Calculated properties

Rb2VCl3F in Immm, +0.8% uniaxial strain along [001] by LDA (remark: not the ground state) => maximum spin magnetic moment on a single atom 3.054 μB
trigonal TiZnTeO6 in P312 by SevenNet-0 (machine-learned potential) => formation enthalpy -1.75 eV per atom
tetragonal InBN2 in P-4m2, +0.75% biaxial strain in the (110) plane by r²SCAN => calculated bandgap energy 1.02 eV
tetragonal Mg2Rb2AsSb in P4mm by r²SCAN => mass density 3.668 g cm⁻³, mean nearest-neighbor separation 3.082 angstrom, a 4.744 angstrom, unit cell dimension c 8.372 angstrom, mean bond length between the Rb site and its 13 nearest neighbours 3.864 angstrom
Be3HgS2Se2 in Fmm2 by G0W0+BSE => n_BSE(589 nm) 2.649
orthorhombic Cs4Cd2SnSi (cesium cadmium tin silicide) in Amm2 by LDA (remark: doubtful: it includes the strain energy of another functional's geometry) => formation enthalpy -0.12 eV per atom
tetragonal PbSe2 (lead selenide) in I4/mcm, at 1 GPa by r²SCAN => a 6.443 angstrom, unit cell dimension c 7.738 angstrom, mass density 7.550 g cm⁻³, mean nearest-neighbor separation 2.642 angstrom, min. Pb–1NN distance 3.182 angstrom, longest Pb–X distance (X = first-shell neighbor) 3.182 angstrom [lab value: PbSe2 (I4/mcm) at ambient pressure: a = 6.427, c = 7.703 Å (powder X-ray diffraction)]
rhombohedral Nb2InC (niobium indium carbide) in R-3m by MACE-MPA-0 (machine-learned potential) => average volume per atom 16.4 Å^3/atom
monoclinic Sn6S5Se in C2/m, on the lattice of Pb6S5Se by GGA-PBEsol (remark: without LO-TO splitting) => top zone-centre optical mode 192 1/cm
cubic CaSnF6 (calcium tin fluoride) in Fm-3m, at 4 GPa by SG4 => average volume per atom 17.9 Å^3/atom
RuNi3Ge2 in P4mm by PET-OMat-S (machine-learned potential) => formation enthalpy -0.20 eV per atom
PbSn3Se4 in Cmmm by GGA-PBEsol => shear modulus (VRH average) 30.64 GPa, isotropic Young's modulus in the Voigt–Reuss–Hill (VRH) scheme 77.62 GPa, Poisson's ratio νH in the Hill approximation 0.267, longitudinal wave speed cL in a polycrystal 3.761 km/s, isotropic aggregate VS 2.121 km/s, Debye temperature from elastic wave velocities 234.8 K